DFT results

Formula, Symmetry, System, Theory, Result, experimental value
Sn4S7Se, P1, "Se_Sn^{×} (site 4 of 4), cell size N_atoms = 24", r²SCAN, theoretical largest energy gap near the Fermi level 1.148 eV; theoretical HOMO-LUMO gap 1.148 eV, -
La2GaAlO6, I4/m, "Y_La, on 1 of 8 sublattice sites", GGA-PBE, theoretical largest energy gap near the Fermi level 3.434 eV; theoretical HOMO-LUMO gap 3.434 eV, -
GeSiO4, P2_1, "Ge_Si^{×}, cell size N_atoms = 24", LAK, theoretical largest energy gap near the Fermi level 4.722 eV; theoretical HOMO-LUMO gap 4.722 eV, -
NaY2CuS4, Cmcm, -, HSEsol, theoretical largest energy gap near the Fermi level 1.784 eV; theoretical HOMO-LUMO gap 1.784 eV, -
Ga4TeSe2S, P3m1, "Se_Te^{×}, cell size N_atoms = 32", PBE0@PBE, theoretical largest energy gap near the Fermi level 1.942 eV; theoretical HOMO-LUMO gap 1.942 eV, -
TaNbV2O10, Pm, -, rev-vdW-DF2, theoretical largest energy gap near the Fermi level 1.673 eV; theoretical HOMO-LUMO gap 1.673 eV, -
WMoO6, P4mm, "H_O (next to 1 Mo), on 1 of 24 sublattice sites", GGA-PBE, theoretical largest energy gap near the Fermi level 0.266 eV; theoretical HOMO-LUMO gap 0.000 eV, -
t-HfO2, -, "(001) biaxial strain, ε∥ = +2.25%", r²SCAN, theoretical largest energy gap near the Fermi level 4.801 eV; theoretical HOMO-LUMO gap 4.801 eV, "unstrained HfO2 (monoclinic, P21/c): band gap 5.31 eV (powder, 300 K, diffuse reflectance)"
ScGaAl2O6, R3, -, HSE06, theoretical largest energy gap near the Fermi level 6.607 eV; theoretical HOMO-LUMO gap 6.607 eV, -
BiSbTe3, -, "Te_Bi^{×} in a sheet, cell size N_atoms = 35", HSE06, theoretical largest energy gap near the Fermi level 0.780 eV; theoretical HOMO-LUMO gap 0.000 eV; net magnetic moment of the simulation cell (spin only) 1 μ_B; maximum local spin moment 0.080 μ_B, -
Al2O3, R3m, "N_O (site 2 of 3), on 1 of 21 sublattice sites", GGA-PBEsol, theoretical largest energy gap near the Fermi level 2.966 eV; theoretical HOMO-LUMO gap 0.414 eV, "undoped Al2O3 (α, R-3c): band gap 8.8 eV (300 K)"
RuS2, Pnnm, -, HSE06, theoretical largest energy gap near the Fermi level 1.747 eV; theoretical HOMO-LUMO gap 1.747 eV, RuS2 (Pa-3): band gap 1.3 eV (indirect)
AuBr, -, "I_Br in a sheet, on 1 of 18 sublattice sites", LDA, theoretical largest energy gap near the Fermi level 2.094 eV; theoretical HOMO-LUMO gap 2.094 eV, -
ZrSiC2, R3m, under +3.6% of biaxial strain in the (0001) plane (on the ordered crystal's own axes), HSE06@PBE, theoretical largest energy gap near the Fermi level 2.001 eV; theoretical HOMO-LUMO gap 2.001 eV, -
MgZn5Se6, Pmm2, "V_Zn^{×} (site 1 of 3), cell size N_atoms = 24", GGA-PBEsol, theoretical largest energy gap near the Fermi level 1.312 eV; theoretical HOMO-LUMO gap 0.000 eV, -
YTaO4, P21, "Hf substituting for Y, 1 in 4", RPBE, theoretical largest energy gap near the Fermi level 3.487 eV; theoretical HOMO-LUMO gap 0.000 eV, undoped YTaO4 (phase not stated): optical gap 5.0 eV (luminescence excitation spectrum)
KLaTi2O6, P4/mmm, "neutral K vacancy, 40-atom cell", GGA-PBEsol, theoretical largest energy gap near the Fermi level 1.929 eV; theoretical HOMO-LUMO gap 0.000 eV, -
β-AgI, P63mc, "Se substituting for I, 1 in 18", LDA, theoretical largest energy gap near the Fermi level 1.030 eV; theoretical HOMO-LUMO gap 0.000 eV, "undoped AgI (wurtzite, P63mc): band gap 2.8 eV (300 K)"
Mg3ZnTe4, P-43m, "I_Te, on 1 of 16 sublattice sites", SCAN, theoretical largest energy gap near the Fermi level 2.203 eV; theoretical HOMO-LUMO gap 0.000 eV, -
GeSi2N4, P2_1/m, "Sb_Si (site 1 of 2), with 12.5% antimony", r²SCAN, theoretical largest energy gap near the Fermi level 2.174 eV; theoretical HOMO-LUMO gap 0.000 eV, -
KPd2O3, R-3m, "V_K^{×}, cell size N_atoms = 24", r²SCAN, theoretical largest energy gap near the Fermi level 0.818 eV; theoretical HOMO-LUMO gap 0.000 eV, -
LuH3O3, P63, "La substituting for Lu, 1 in 4", r²SCAN, theoretical largest energy gap near the Fermi level 4.452 eV; theoretical HOMO-LUMO gap 4.452 eV, -
In4TeSe2S, P3m1, "P_S, on 1 of 4 sublattice sites", HSE06, theoretical largest energy gap near the Fermi level 0.585 eV; theoretical HOMO-LUMO gap 0.000 eV, -
GaP, P3m1, "Zn substituting for Ga, 1 in 18", r²SCAN, theoretical largest energy gap near the Fermi level 1.741 eV; theoretical HOMO-LUMO gap 0.000 eV, undoped GaP (F-43m): band gap 2.26 eV (approximate)
SnGeO4, I-4m2, "V_O^{×} (next to 1 Ge and 2 Sn), cell size N_atoms = 30", PBE+D3, theoretical largest energy gap near the Fermi level 1.116 eV; theoretical HOMO-LUMO gap 1.116 eV, -
SnSi5C6, P3m1, -, HSE06@PBE, theoretical largest energy gap near the Fermi level 1.599 eV; theoretical HOMO-LUMO gap 1.599 eV, -
Zn2SiO4, I-42d, "Si_i^{×}, cell size N_atoms = 28", r²SCAN, theoretical largest energy gap near the Fermi level 1.694 eV; theoretical HOMO-LUMO gap 1.694 eV, "undoped Zn2SiO4 (willemite, R-3): band gap 5.4 eV"
PbCl2-type ThO2, -, "V_Th^{×}, cell size N_atoms = 24", HSE06, theoretical largest energy gap near the Fermi level 2.958 eV; net magnetic moment of the simulation cell (spin only) 4 μ_B; maximum local spin moment 0.744 μ_B, "undoped ThO2 (fluorite (cubic), Fm-3m): band gap 5.4 eV (single crystal, spectroscopic ellipsometry)"
AlGaZnO4, Imma, -, GGA-PBEsol, theoretical largest energy gap near the Fermi level 3.164 eV; theoretical HOMO-LUMO gap 3.164 eV, -
GeSiN2O, P2_1, "B_Si, with 16.7% boron", HSE03, theoretical largest energy gap near the Fermi level 4.090 eV; theoretical HOMO-LUMO gap 0.577 eV; net magnetic moment of the simulation cell (spin only) 1 μ_B; maximum local spin moment 0.413 μ_B, -
MoSSe, P-6m2, "S_Se^{×}, cell size N_atoms = 24", LDA, theoretical largest energy gap near the Fermi level 0.666 eV; theoretical HOMO-LUMO gap 0.666 eV, "MoSSe (P3m1): optical gap 1.68 eV (film, 1 layer, photoluminescence)"
GeSi2, P3m1, -, B3LYP, theoretical largest energy gap near the Fermi level 1.331 eV; theoretical HOMO-LUMO gap 1.331 eV, -